Computed values

formula, symmetry, system, theory, remark, result, measured
C₁₂H₆Se₆, C2/c, under 4 GPa, rVV10, -, lowest optical phonon at the zone centre (negative if imaginary) 48.43 cm⁻¹, -
AgCo₄, R-3m, at the lattice parameters of Co₄Cu, GGA-PBEsol, -, density of states within about 0.2 eV of the Fermi level 0.864 states/eV per atom; spin polarisation near the Fermi level -63.85 %; largest spin moment on one atom 1.618 μB, -
SiP₂O₆F₂, P-3, under biaxial strain of -0.75% in the (0001) plane, rev-vdW-DF2, -, volume 11.5 Å³/atom, -
NiCuO₂, Pmmm, -, vdW-DF-C09, -, theoretical band gap 0.00 eV, NiCuO2 (phase not stated): band gap = 2.4 eV (sol-gel film on p-Si)
V7Cr, I4/mmm, -, MACE-MPA-0 (machine-learned potential), -, shear modulus (Hill average) 38.58 GPa; Young's modulus (Hill average) 109.0 GPa; elastic constant C11 257.4 GPa; elastic constant C12 216.7 GPa; elastic constant C13 151.8 GPa; elastic constant C33 316.5 GPa, -
Nb₃Si₂, P4/mbm, under biaxial strain of +0.8% in the (100) plane, LAK, -, theoretical band gap 0.00 eV, -
y-YDS, -, -, r²SCAN, -, lattice constant a 5.042 Å; lattice constant b 8.073 Å; lattice constant c 7.343 Å; density 4.062 g/cm³; mean distance to the nearest neighbour 1.726 Å; β of the conventional cell 108.9 °, "a = 5.036, b = 8.065, c = 7.327 Å (single crystal, single-crystal X-ray diffraction, on the paper's own axes); Y2Si2O7 (β, C2/m): density = 4.02 g/cm³ (theoretical (X-ray) density)"
NbPt3, P21/m, -1.2% biaxial strain in the (010) plane, r²SCAN, -, "density of states within about 0.4 eV of the Fermi level 0.465 states/eV per atom; energy relative to the unstrained cell 7.063 meV/atom; mean in-plane stress, positive in tension -6.024 GPa", -
AlGa₄InP₆, Pmm2, -, HSE06, -, theoretical band gap 2.24 eV, -
Cd₄Fe₅Mn, P4/mmm, at the lattice parameters of MnFe₅Ga₄, LDA, -, magnetic moment 0.91 μB/atom, -
Zr5C4O, Immm, -, HSE06, -, formation energy -1.42 eV/atom, -
TaP, Cmcm, -1% biaxial strain in the (001) plane, LDA, -, volume 14.4 Å³/atom, -
LiNbO3-type ZnPbO3, R3c, -, CHGNet 0.3.0 (machine-learned potential), -, volume 12.9 Å³/atom, -
GaAl₃P₄S₁₂Se₄, P1, -, GGA-PBEsol, -, theoretical smallest direct gap 1.915 eV, -
K2LiRhF6, Fm-3m, -, rSCAN, -, volume 12.9 Å³/atom, -
Co₄Ta₃Ge₂Si₂, Immm, -, r²SCAN, -, volume 13.2 Å³/atom, -
Nb₅Se₄, I4/m, "+1.5% shear, axes [001] and [100]", PET-OMat-S (machine-learned potential), -, energy relative to the unstrained cell 0.866 meV/atom; shear stress 0.957 GPa, -
Mg2AgF5, Cmcm, -, PET-MAD-S 1.6 (machine-learned potential), -, bulk modulus 77 GPa, -
ordered SnTe₀.₂₅S₁.₇₅, P3m1, -, HSE06+D3(BJ), -, electron effective mass 0.43 m_e, -
HgPbSSe, Cm, -, PBEsol0, -, theoretical band gap 0.94 eV, -
MgFeIrSn, F-43m, -, r²SCAN, -, volume 15.8 Å³/atom, -
PbS (lead sulphide), I4/mmm, -, rev-vdW-DF2, -, formation energy -0.67 eV/atom, PbS (Fm-3m): formation enthalpy = -100.4 kJ/mol (298 K)
AgLiF₂, Pmma, -, GGA-PBEsol, -, formation energy -1.73 eV/atom, -
TiCdSi₂O₇, C2, -, M08-SO, -, theoretical smallest direct gap 8.166 eV; median energy of the optical transitions 14.91 eV, -
CrV₁₀, C2/m, -, HSE06, doubtful: it relaxed to a cell whose proportions differ from the given one's by over 8%, theoretical band gap 0.00 eV, -
Cr₇Si, Pm-3, -, HSE06, -, lowest optical phonon at the zone centre (negative if imaginary) 163.2 cm⁻¹, -
S (sulphur), P2₁/c, -1.2% uniaxial strain parallel to [001], rev-vdW-DF2, -, volume 24.7 Å³/atom, "unstrained S (Fddd): volume = 25.76 Å³/atom (298 K, diffraction)"
ReMoS₄, P-6m2, -, mBEEF, doubtful: it includes the strain energy of another functional's geometry, formation energy -0.46 eV/atom, -
RuCo5Cu2, Immm, +1.5% shear strain between [001] and [100], LDA (VWN), -, magnetic moment 0.98 μB/atom, -
Ga₂B₂P₃Sb, R3m, -, GGA-PBEsol, doubtful, electron effective mass 0.36 m_e, -
MgTaRuIr, F-43m, -, MACE-MPA-0 (machine-learned potential), -, longitudinal speed of sound in a polycrystal 5.243 km/s; transverse speed of sound in a polycrystal 2.765 km/s; elastic Debye temperature 369.6 K, -
Mo₃Nb₂Ta, I4/mmm, ordered I4/mmm structure with 67% unlike-atom pairs, HSE06, -, density of states within about 0.4 eV of the Fermi level 0.608 states/eV per atom, -